{"formula": "CdSnO2", "sg": "P4mm", "xc": "r2SCAN", "mean atomic volume [Å^3/atom]": 17.3}
{"formula": "PdNi2", "sg": "Immm", "case": "-2% biaxial strain in the (010) plane", "xc": "SevenNet-l3i5 (machine-learned potential)", "mean atomic volume [Å^3/atom]": 12.4}
{"formula": "HfSO5", "sg": "Pnma", "xc": "SevenNet-0 (machine-learned potential)", "mean atomic volume [Å^3/atom]": 16.0}
{"formula": "HfZr2CN2", "sg": "No. 156", "xc": "PET-OMAD-S (machine-learned potential)", "mean atomic volume [Å^3/atom]": 12.0}
{"formula": "W3MoO12", "sg": "No. 25", "case": "-1.5% [010] uniaxial strain", "xc": "SevenNet-0 (machine-learned potential)", "mean atomic volume [Å^3/atom]": 14.4}
{"formula": "Si2GeO6", "sg": "No. 5", "xc": "r2SCAN+rVV10", "mean atomic volume [Å^3/atom]": 12.6}
{"formula": "KNaPb7", "sg": "No. 156", "xc": "PET-OMat-S (machine-learned potential)", "mean atomic volume [Å^3/atom]": 36.2}
{"formula": "chalcopyrite AIS", "xc": "PBE", "mean atomic volume [Å^3/atom]": 25.2, "lab value": "volume = 24.16 Å³/atom (diffraction)"}